Crystal	Symmetry	Case	Functional	Remark	Result	lab value
Fe5Co6Pt	Pmmm	-	LDA	-	formation enthalpy 0.03 eV/atom	-
NiAs-type MnTe	-	at the lattice parameters of CrTe	PBE	-	net magnetic moment μ 2.11 Bohr magnetons per atom	-
Pt2Ni2GeSi3	Pm, #6	-	PBE+rVV10L	doubtful: it includes the strain energy of another functional's geometry	formation enthalpy -0.53 eV/atom	-
GeSnO4	I41md	-	SevenNet-0 (machine-learned potential)	-	average volume per atom 11.2 Å³ per atom	-
P2Te3	Pnma	-1% biaxial strain in the (100) plane	PBE+D3(BJ)	-	largest Te–ligand distance in the first coordination shell 3.028 angstrom; strain perpendicular to the (100) plane 0.675 %	-
PbZrO2Se	P4/mmm, #123	P = 7.5 GPa	PBE	-	average volume per atom 18.2 Å³ per atom	-
Zr3GeO8	I-42m, #121	biaxially strained by -1.6% in the (001) plane	LDA	-	E_strain 9.286 meV/atom; half-trace of the in-plane stress tensor (compression negative) -8.905 GPa	-
9R Li	R-3m	+2% uniaxial strain along [0001], other dimensions held	PET-MAD-S 1.6 (machine-learned potential)	without LO-TO splitting	highest phonon wavenumber at q = 0 (without LO–TO splitting) 260 cm-1	-
Gd3GaP3	Pnma	-	PBE+U	-	unit-cell edge length a 11.51 angstrom; lattice constant b 3.878 angstrom; lattice parameter c 14.40 angstrom	-
AgCuAu2Sn2	Immm, #71	-1.5% strain applied along the [001] axis	PBE+D3(BJ)	-	near-Fermi-level density of states (DOS, window half-width ≈ 0.2 eV) 0.325 states/eV per atom	-
Sr	Fm-3m	-	PBE	-	B0 12 GPa	bulk modulus 12.4 GPa (quoted experiment)
CsCu2Cl3	Cmcm, #63	(001) in-plane biaxial strain of +4.5%, no out-of-plane cell relaxation	SevenNet-l3i5 (machine-learned potential)	-	E_strain 7.003 meV/atom; half-trace of the in-plane stress tensor (compression negative) 0.775 GPa	-